Calculated properties

## Li2ZnSi3 (space group P3m1, no. 156)
SevenNet-l3i5 (machine-learned potential) results
formation energy from the elements: -0.12 eV atom⁻¹

## Hf2NbZr3Zn6 (space group Cmm2)
PBE results
formation energy from the elements: -0.12 eV atom⁻¹

## AgCu5Sn2 (space group Pmm2, no. 25)
AM05 results
remark: doubtful: it includes the strain energy of another functional's geometry
formation energy from the elements: 0.01 eV atom⁻¹

## ordered Zr0.5Ti0.5Ni4As2 (space group Cmmm, no. 65)
PBEsol results
formation energy from the elements: -0.55 eV atom⁻¹

## ordered In0.5Al0.5As0.25Sb0.75 (space group Pmm2, no. 25)
PBEsol results
remark: doubtful: it includes the strain energy of another functional's geometry
formation energy from the elements: -0.13 eV atom⁻¹

## BiSbSTe2 (space group C2/m, no. 12)
PBE+D3 results
formation energy from the elements: -0.29 eV atom⁻¹

## GaSe (space group P-6m2), sheet, 1 layer
r2SCAN+rVV10 results
remark: doubtful: it includes the strain energy of another functional's geometry
formation energy from the elements: -0.62 eV atom⁻¹

## ZrTiGeSi3 (space group C2)
PBEsol results
formation energy from the elements: -0.60 eV atom⁻¹

## K5Ba2Sb3 (space group I4/mmm, no. 139)
LDA results
remark: doubtful: it includes the strain energy of another functional's geometry
formation energy from the elements: -0.62 eV atom⁻¹

## BiSc3Se2S4, sheet
PBE+SOC results
remark: doubtful: it includes the strain energy of another functional's geometry
formation energy from the elements: -1.39 eV atom⁻¹

## HfPtSi2 (space group Pmn21)
AM05 results
remark: doubtful: it includes the strain energy of another functional's geometry
formation energy from the elements: -0.73 eV atom⁻¹

## WC-type MoP
MACE-MPA-0 (machine-learned potential) results
formation energy from the elements: -0.67 eV atom⁻¹

## W3Pd2GeSi3 (space group Fmm2, no. 42)
PET-MAD-S 1.6 (machine-learned potential) results
remark: doubtful: it relaxed to a cell whose proportions differ from the given one's by over 8%
formation energy from the elements: 0.11 eV atom⁻¹

## ScOs2 (space group P63/mmc, no. 194)
PBEsol results
formation energy from the elements: -0.36 eV atom⁻¹

## Ba3B6Sn2O16 (space group P-1, no. 2)
MACE-MPA-0 (machine-learned potential) results
formation energy from the elements: -2.57 eV atom⁻¹

## GeBi2Sb2Te7 (space group P3m1, no. 156)
PBE results
remark: doubtful: it includes the strain energy of another functional's geometry
formation energy from the elements: -0.16 eV atom⁻¹

## ordered MgGe0.5Si0.5N2 (space group P21, no. 4)
SevenNet-0 (machine-learned potential) results
formation energy from the elements: -0.92 eV atom⁻¹

## Pb6SnS7 (space group R-3m, no. 166)
PBE results
formation energy from the elements: -0.54 eV atom⁻¹

## ordered FeSe0.5Te0.5 (space group Pmmn, no. 59)
vdW-DF-cx results
remark: doubtful: it includes the strain energy of another functional's geometry
formation energy from the elements: 0.12 eV atom⁻¹

## TaW (space group Cmmm, no. 65)
MACE-MPA-0 (machine-learned potential) results
formation energy from the elements: -0.07 eV atom⁻¹

## vacancy-ordered double perovskite Rb2PtI6
LDA results
formation energy from the elements: -1.14 eV atom⁻¹

## SrNb3C6 (space group R3m, no. 160)
PBEsol results
remark: doubtful: it includes the strain energy of another functional's geometry
formation energy from the elements: 0.13 eV atom⁻¹

## ZrSe3 (space group P21/m, no. 11), two-dimensional (2D) nanosheet, 1 layer
r2SCAN+D3(BJ) results
formation energy from the elements: -1.19 eV atom⁻¹

## wurtzite CdTe
r2SCAN+D4 results
formation energy from the elements: -0.54 eV atom⁻¹
expt.: CdTe (F-43m): formation enthalpy -101 kJ/mol (at 298 K, by metal solution calorimetry)